Calculated properties

With PBEsol, we obtain for S substituting for I (S(I)) (4-fold site) in CsI3 [Pnma] (1-in-24 replacement) a cell parameter a of 10.62 Å, a unit-cell parameter b of 6.801 Å, a lattice constant c of 10.23 Å, a mean dopant–neighbour distance over the 2 closest atoms of 2.634 Å and a relative change in volume per atom of -0.046 %.
With PBE, we obtain for PbFCl [P6_3/mmc] a V/N of 21.9 Å3/atom. Measurements on PbFCl (P4/nmm) find a volume of 20.32 Å³/atom (diffraction).
With r2SCAN, we obtain for N substituting for O in wurtzite MgO [P63mc] (6.25% N) a calculated widest DOS gap near the Fermi level EF of 2.020 eV and a calculated energy separation between the highest filled and lowest empty states of 1.426 eV. Measurements on undoped MgO (rock salt, Fm-3m) find a band gap of 7.7 eV.
With PBEsol, we obtain for WSiC2 [R3m] a lowest zone-center optical phonon frequency (negative if imaginary) of 132.3 cm^-1.
Calculations on a sheet of α-PtO2 [P-3m1] (1 layer) with rev-vdW-DF2 (remark: doubtful) yield a mh* (harmonic average over directions) of 2.999 m₀.
With PBE, we obtain for the (110) surface of AlFe [Pm-3m] (4.0 Å film) (remark: doubtful: it includes the strain energy of another functional's geometry) a surface formation energy of 1.75 J/m2.
With PBEsol, we obtain for the (110) ZrTiS2 surface [P4mm] (9.8 Å thick film) an average distance from each atom to its closest neighbor of 2.457 Å, an extent of the slab's atomic coordinates along the surface normal of 8.179 Å and a smallest interatomic separation of 2.358 Å.
Calculations on substitutional Cu (Cu(Mg)) in face-centered cubic Mg (1-in-27 replacement) with PBEsol (remark: doubtful: the k-mesh, or the interpolation on it, may be too coarse) yield a density of states N(E) averaged over approximately EF ± 0.4 eV of 0.468 states/eV per atom.
Calculations on Ge substituting for N (Ge(N)) in nitratine (NaNO3) [R-3c] (1-in-6 replacement) with PBE yield a calculated widest DOS gap near the Fermi level EF of 2.960 eV and a calculated energy separation between the highest filled and lowest empty states of 0.023 eV.
Calculations on GeSnSTe [R3m] with PBE yield a formation enthalpy of -0.23 eV/atom.
With r2SCAN, we obtain for a neutral Ge monovacancy (V(Ge)) in GeSi3 [Pmma] (32-atom supercell, Si-rich conditions) a formation energy of 3.86 eV.
With PBE+D2, we obtain for NbMoS2Se2 [P-6m2] (remark: doubtful) a density of states N(E) averaged over approximately EF ± 0.4 eV of 0.426 states/eV per atom.
Calculations on Hg substituting for Al (Hg(Al)) (site 2 of 2) in CdAl4O7 [C2/c] (12.5% Hg-doped) with HSE06@PBE yield a calculated widest DOS gap near the Fermi level EF of 2.881 eV, a calculated energy separation between the highest filled and lowest empty states of 1.188 eV, a net spin magnetisation per cell of 1 Bohr magnetons and a largest on-site spin moment of 0.178 Bohr magnetons.
With PBEsol, we obtain for spinel CdAl2O4 [Fd-3m] a formation enthalpy of -2.51 eV/atom. When CdAl2O4 (Fd-3m) is measured, the formation enthalpy is -1917 kJ/mol, or -2.838 eV/atom (298 K, Kubaschewski's thermochemical tables).
With r2SCAN+D3(BJ), we obtain for a free-standing 2D crystal of InTe [P6_3/mmc] (1-layer) a cleaving energy of 0.23 J/m2.
With PBEsol, we obtain for O substituting for C (O(C)) in Nb3CN2 [P-6m2] (1-in-4 replacement) a substitutional energy of -3.95 eV.